Calculated properties

| Compound | Symmetry | Case | Functional | Remark | Theoretical band gap [eV] | experiment |
|---|---|---|---|---|---|---|
| RbAg2SbS4 | P3221 | on the r2SCAN+rVV10 structure | r2SCANh | - | 1.67 | - |
| Bi7O5F11 | C2 | on the r2SCAN structure | G₀W₀@HSE06 | - | 6.43 | band gap = 4.05 eV (UV-vis diffuse reflectance) |
| TmPO4 | I4_1/amd | - | B3LYP | 4f levels left out | 8.27 | - |
| HT-LiCoO2 | - | - | r2SCAN0 | - | 5.76 | - |